compound	symmetry	system	expt.	functional	cell volume per atom [Å^3/atom]
Ga$_{2}$Al$_{3}$Ge$_{4}$	P$\bar{3}$m1	-	-	DFT-r2SCAN	18
LaRu$_{2}$Ga$_{2}$B	P4/mmm	-	-	DFT-r2SCAN	17
KFeS$_{2}$	C2/c	-	volume 24.80 Å³/atom (diffraction)	DFT-r2SCAN	25
Th$_{2}$N$_{2}$Te	P$\bar{3}$m1	-	Th2N2Te (I4/mmm): volume 21.81 Å³/atom (diffraction)	DFT-r2SCAN	22
TlBa$_{2}$BiS$_{4}$	P2/c	-	-	r2SCAN+rVV10	30
BeO	F-43m	-	BeO (P63mc): volume 6.90 Å³/atom (diffraction)	DFT-r2SCAN	7
Sc$_{3}$ZrSb$_{2}$	I4/mmm	-	-	DFT-r2SCAN	23
Th5SbTe4	I4/m	-	-	DFT-r2SCAN	32
PdOsAs$_{2}$Se$_{2}$	P2$_{1}$	-	-	r2SCAN+rVV10	18
Ca$_{3}$MgPd	Pm$\bar{3}$m	-	-	DFT-r2SCAN	34
YBi$_{2}$O$_{4}$Br	P4/mmm	-	volume 17.10 Å³/atom (diffraction)	rev-vdW-DF2	17
CsAuS	Cmcm	-	-	r2SCAN+rVV10	32
KVTeO$_{6}$	Pnma	-	-	r2SCAN+rVV10	14
Pd$_{4}$CuInSi	P4/mmm	-	-	DFT-r2SCAN	15
Y$_{3}$Pd$_{4}$	R$\bar{3}$	-	-	DFT-r2SCAN	21
MgZrIr$_{2}$	Fm$\bar{3}$m	-	-	DFT (LDA)	16
Ra4Hg	I4/m	-	-	DFT-r2SCAN	58
Nb$_{3}$HTe$_{2}$	Imm2	-	-	r2SCAN+rVV10	19
Li10Zr6S17	C2/m	-	-	DFT-r2SCAN	18
RhBe2	I4/mmm	-	-	DFT-PBEsol	10
Li$_{3}$Ge	R$\bar{3}$m	-	-	DFT-r2SCAN	15
LaBiNb$_{2}$O$_{8}$	C2	-	-	DFT-r2SCAN	14
SrAs	P6$_{3}$/mmc	-	-	r2SCAN+rVV10	31
Bi$_{3}$GaSe$_{6}$	I4$_{1}$/amd	-	-	r2SCAN+rVV10	29
Ir$_{2}$B	P6$_{3}$/mmc	-	-	DFT-r2SCAN	12
LiAcSb2Se	P4/nmm	-	-	DFT-PBEsol	26
BaAu$_{2}$As$_{4}$	I4/mmm	spin-unpolarized	-	DFT-r2SCAN	26
Rb$_{2}$LiCuI$_{4}$	I$\bar{4}$2m	-	-	DFT-r2SCAN	36
ThSb2	P4/nmm	-	volume 28.97 Å³/atom (diffraction)	DFT-r2SCAN	30
AgRh(CO$_{3}$)$_{2}$	P$\bar{3}$c1	-	-	r2SCAN+D4	11
RhIrBeB$_{2}$	P4/nmm	-	-	DFT-HSE06	10
Cs6HgBi2	Fm-3m	-	-	r2SCAN+rVV10	51